When Zr₂O₃S [Pmm2] (-2% biaxial strain in the (001) plane) is calculated with DFT-PBE, the mean electron effective mass is 0.64 electron masses. When CuSrP [P6₃/mmc] is calculated with DFT-PBEsol, the volume is 20.1 Å³ per atom. We ran DFT-PBE on ScN [P63mc] (on the lattice of GaN) (remark: without LO-TO splitting) and found that its highest zone-center phonon frequency is 713 cm⁻¹. When ScN (Fm-3m) is measured, the highest zone-centre phonon is 340.7 cm⁻¹ (film, spectroscopic ellipsometry). We ran DFT-PBE on zincblende HgTe (at 1 GPa) and found that its lattice constant a is 6.585 Å, its density is 7.634 g/cm³, its mean distance to the nearest neighbour is 2.851 Å, its shortest distance from Hg to its first shell of neighbours is 2.851 Å, its longest distance from Hg to its first shell of neighbours is 2.851 Å and its change in volume is -2.648 %. In experiments on HgTe (zincblende, F-43m) at ambient pressure, a = 6.456 Å (300 K) and the density is 8.12 g/cm³ (calculated from unit cell). We ran DFT-PBEsol on layered perovskite MoSr₂O₄ [I4/mmm] and found that its volume is 13.8 Å³ per atom. When wurtzite CdO [P63mc] is calculated with DFT-PBE, the bulk modulus is 92 GPa. In the lab, CdO (monteponite, Fm-3m) shows a bulk modulus of 148 GPa (298 K, isothermal, K' fixed at 4). When PtRhCo2 [R-3m] is calculated with DFT-PBE, the density is 13.03 g/cm³, the mean distance to the nearest neighbour is 2.623 Å, the lattice constant a is 2.674 Å, the lattice constant c is 25.68 Å and the mean distance from the Pt site to its 12 nearest neighbours is 2.672 Å. We ran DFT-PBEsol on Sc3GaN4 [R-3m] (-3.6% biaxial strain in the (0001) plane) and found that its energy relative to the unstrained cell is 47.78 meV/atom and its mean in-plane stress, positive in tension is -20.71 GPa. We ran DFT-PBE on HfTi₃O₈ [Pm] and found that its calculated band gap is 2.94 eV. When InS [P-6m2] is calculated with DFT (LDA), the calculated smallest direct gap is 0.482 eV. When InS (Pnnm) is measured, the smallest direct gap is 2.44 eV (single crystal, 300 K, optical measurements). We ran HSE06@PBE on Al₃InN₄ [P3m1] (+2% biaxial strain in the (0001) plane) and found that its calculated smallest direct gap is 2.443 eV. We ran WC on CaMg4Y [P-6m2] (-1.6% biaxial strain in the (0001) plane) and found that its density of states within about 0.4 eV of the Fermi level is 0.820 states/eV per atom, its energy relative to the unstrained cell is 3.723 meV/atom and its mean in-plane stress, positive in tension is -1.486 GPa. We ran DFT-PBE on a two-dimensional structure of MoTe₂ (+0.5% biaxial strain in its plane) and found that its lowest optical phonon at the zone centre (negative if imaginary) is 113.0 cm⁻¹. When AlScN₂ [P3m1] is calculated with DFT-PBE, the lattice constant a is 3.340 Å, the lattice constant c is 5.210 Å, the density is 3.298 g/cm³ and the mean distance to the nearest neighbour is 1.953 Å. When MoCrB₈ [C2/m] is calculated with r2SCAN+rVV10, the density of states within about 0.2 eV of the Fermi level is 0.095 states/eV per atom. We ran DFT-PBE on Ta₂O₅ [Pmm2] (-1.6% uniaxial strain along [010]) and found that its lattice constant a is 3.864 Å, its lattice constant b is 7.298 Å, its lattice constant c is 6.273 Å, its density is 8.296 g/cm³, its mean distance to the nearest neighbour is 1.946 Å and its shortest distance from O to its first shell of neighbours is 1.933 Å. In experiments on unstrained Ta2O5 (orthorhombic), the density is 8 g/cm³. When ZnCdW2O8 [P2] (-0.8% uniaxial strain along [100]) is calculated with DFT-PBE, the energy relative to the unstrained cell is 0.362 meV/atom and the uniaxial stress, positive in tension is -1.000 GPa. When a two-dimensional structure of PbO is calculated with SevenNet-0 (machine-learned potential), the lowest optical phonon at the zone centre (negative if imaginary) is 70.78 cm⁻¹. When ScMgGe₂ [Amm2] is calculated with DFT-PBEsol, the calculated band gap is 0.00 eV. When GaInO₃ [P6₃/mmc] is calculated with PBE+D3(BJ), the volume is 12.0 Å³ per atom. When it is measured, the volume is 11.42 Å³/atom (diffraction). We ran MACE-MPA-0 (machine-learned potential) on Cd₂SSe [P4̄m2] (+1.2% shear strain between [100] and [001]) (remark: without LO-TO splitting) and found that its highest zone-center phonon frequency is 227 cm⁻¹. When SnNiCsF₇ [Cmcm] is calculated with PBE+U, the net magnetic moment is 0.20 μB per atom. We ran PET-MAD-S 1.6 (machine-learned potential) on PbSi₃ [Fmm2] and found that its formation energy is 0.36 eV per atom. We ran SCAN on S [P3₁21] and found that its mean electron effective mass is 1.65 electron masses. We ran PET-OMat-S (machine-learned potential) on Co [Fm3̄m] (at 10 GPa) and found that its volume is 9.8 Å³ per atom. As measured, Co (Fm-3m) at ambient pressure has a volume of 11.17 Å³/atom (diffraction). We ran EAM (force field) on AlPtMo₆ [Pm3̄] and found that its volume is 16.2 Å³ per atom. We ran DFT-PBE on AgCu5I6 [Pm] (+1.5% uniaxial strain along [010]) and found that its lattice constant a is 7.509 Å, its lattice constant b is 4.408 Å, its lattice constant c is 10.68 Å, its density is 5.574 g/cm³, its mean distance to the nearest neighbour is 2.653 Å and its shortest distance from I to its first shell of neighbours is 2.626 Å. We ran PBE+D3(BJ) on w-BN [P6₃mc] and found that its calculated band gap is 5.18 eV. In the lab, BN (h-BN, P63/mmc) shows a band gap of 5.97 eV (approximate). When Pt10Tl2AsP [Pmmm] (-2.4% uniaxial strain along [100]) is calculated with revPBE, the density of states within about 0.4 eV of the Fermi level is 0.247 states/eV per atom. When Mo₃NbS₈ [P6̄m2] is calculated with rev-vdW-DF2, the density is 4.851 g/cm³, the mean distance to the nearest neighbour is 2.426 Å, the lattice constant a is 3.206 Å, the lattice constant c is 24.50 Å and the mean distance from the Nb site to its 6 nearest neighbours is 2.452 Å. When In₂PAs [P3m1] (+2% biaxial strain in the (0001) plane) is calculated with GFN1-xTB (tight binding), the energy relative to the unstrained cell is 6.545 meV/atom and the mean in-plane stress, positive in tension is 1.894 GPa. When Mg2ZnAs2 [I4/mmm] is calculated with PET-OMat-S (machine-learned potential), the volume is 23.6 Å³ per atom.